Ni1 Pt3 Se4 in R3m, rhombohedral, keeping the Pt3NiTe4 lattice / r2SCAN+rVV10 / computed energy gap 0.00 eV
MgZnO2 in P3m1, -3% biaxial strain in the (0001) plane / LDA / computed energy gap 1.59 eV [observed: MgZnO2 (alloy, P63mc): band gap 4.5 eV (film)]
phenacite-type germanium(IV) nitride / HSE06@PBE / computed energy gap 3.63 eV
ordered Ge0.25Si0.75 in Pmn21, orthorhombic, +1.5% isotropic strain within the (001) plane / HSE06@PBE (remark: doubtful: the step to a band edge, which was taken from another method's bands, may not hold here) / computed energy gap 0.81 eV
Cd1 In1 Se1 Te1 in P4/mmm, tetragonal, uniaxial [110] strain of +3% / PBEsol / computed energy gap 0.00 eV
Hf1 N6 Zr5 in C2/m, monoclinic, uniaxial [001] strain of +0.5% / PBE / computed energy gap 0.00 eV
Ga1 In1 O3 in R32, rhombohedral / HSE06@PBE / computed energy gap 2.87 eV [observed: Ga1 In1 O3 (β-Ga2O3 type, C2/m): band gap 3.3 eV (approximate)]
Al2AsSb in R3m, -0.75% biaxial strain in the (0001) plane / HSE06@PBE / computed energy gap 1.00 eV
yttrium tantalate in P-4m2, tetragonal / PBE0 / computed energy gap 4.70 eV [observed: YTaO4 (phase not stated): optical gap 5.2 eV (luminescence excitation spectrum)]
Hf1 O6 Sn2 Zr1 in Pmm2, orthorhombic / LAK / computed energy gap 1.84 eV
4H-silicon carbide, +1.5% isotropic strain within the (0001) plane / HSE06@PBE / computed energy gap 3.14 eV [observed: unstrained SiC (4H, P63mc): band gap 3.26 eV (indirect)]
Al1 B1 N2 in Pmm2, orthorhombic / r2SCAN+D3(BJ) / computed energy gap 2.92 eV
O2 Sn1 Zn1 in P4mm, tetragonal, 4.5 GPa / HSEsol / computed energy gap 1.41 eV
magnesium metasilicate in Cm, monoclinic / HSE06@PBE / computed energy gap 3.44 eV [observed: MgSiO3 (enstatite, Pbca): band gap 8.8 eV (300 K, normal-incidence specular reflectance)]
Ge1 Se1 Sn1 Te1 in Pm, monoclinic, 0.5 GPa / HSE06@PBE / computed energy gap 0.53 eV
Co2 In1 Sn1 in P21, monoclinic, 4 GPa / PW91 / computed energy gap 0.00 eV